First-principles data

Task: estimate the PBE0@PBE result for an atomically thin sheet of O2W.
Answer: electron affinity 4.33 eV

Task: estimate the PBE result for Hf2O6PbSr (Pmm2, No. 25) (+0.75% [010]/[100] shear strain) (remark: doubtful).
Answer: electron effective mass 1.07 electron masses

Task: estimate the PBEsol result for spinel-type AlFe2O4.
Answer: largest spin moment on one atom 3.648 μB

Q: What does PBE give for tetragonal MoO4Sr (+1.5% [001]/[110] shear strain)?
A: The mean distance to the nearest neighbour is 1.920 Å, the shortest distance from O to its first shell of neighbours is 1.783 Å and the longest distance from O to its first shell of neighbours is 1.785 Å.

Task: estimate the PBEsol result for Au2Cu (P-3m1).
Answer: density of states within about 0.2 eV of the Fermi level 0.295 states/eV per atom and mean Fermi velocity 11.17 10⁵ m/s

Task: estimate the revPBE+D3(BJ) result for GeMg2O6Sn (R3, No. 146) (at 4 GPa).
Answer: volume 10.5 Å³ per atom

Q: What does PBE give for Cd3Mg3SSe5 (P3m1)?
A: The electron effective mass is 0.14 electron masses.

Task: estimate the LAK result for MoV3W4Zr2 (Cmm2, No. 35) (uniaxially strained by +3% along [010], zero transverse strain).
Answer: density of states within about 0.2 eV of the Fermi level 0.907 states/eV per atom

Task: estimate the LDA result for MoTe4V (P-6m2, No. 187) (remark: doubtful: it includes the strain energy of another functional's geometry).
Answer: formation energy -0.29 eV per atom

Task: estimate the PBEsol result for Sb5Sn (R32, No. 155).
Answer: density 7.595 g/cm³, mean distance to the nearest neighbour 3.182 Å, lattice constant a 5.832 Å, lattice constant c 16.20 Å and mean distance from the Sb site to its 12 nearest neighbours 3.352 Å

Task: estimate the MACE-MPA-0 (machine-learned potential) result for CdMg2O4Zn (Pmm2, No. 25).
Answer: formation energy -2.00 eV per atom

Task: estimate the PBEsol result for PbS3SeSn3 (Pm-3m, No. 221).
Answer: volume 24.9 Å³ per atom

Q: What does PBEsol give for CGe3Si6Sn2 (P1, No. 1) ((010) in-plane biaxial strain of +1%)?
A: The lattice constant a is 6.765 Å, the lattice constant b is 6.705 Å, the lattice constant c is 6.793 Å, the density is 4.230 g/cm³, the mean distance to the nearest neighbour is 2.230 Å and the shortest distance from C to its first shell of neighbours is 1.956 Å.

Task: estimate the PBEsol result for Cu2GaO4Sc (P-3m1, No. 164) (at 6 GPa).
Answer: change in volume -3.768 %

In experiments on unstrained Cl2Mg (R-3m), the band gap is 9.2 eV.
Q: What does HSE06@PBE give for α-Cl2Mg (R-3m, No. 166) ((0001) in-plane biaxial strain of +2.4%)?
A: The calculated smallest direct gap is 6.610 eV.

In experiments on Co2FeIn (Fm-3m) at ambient pressure, the volume is 11.67 Å³/atom (diffraction).
Q: What does PET-OMat-S (machine-learned potential) give for Heusler Co2FeIn (Fm-3m, No. 225) (at 6 GPa)?
A: The volume is 12.9 Å³ per atom.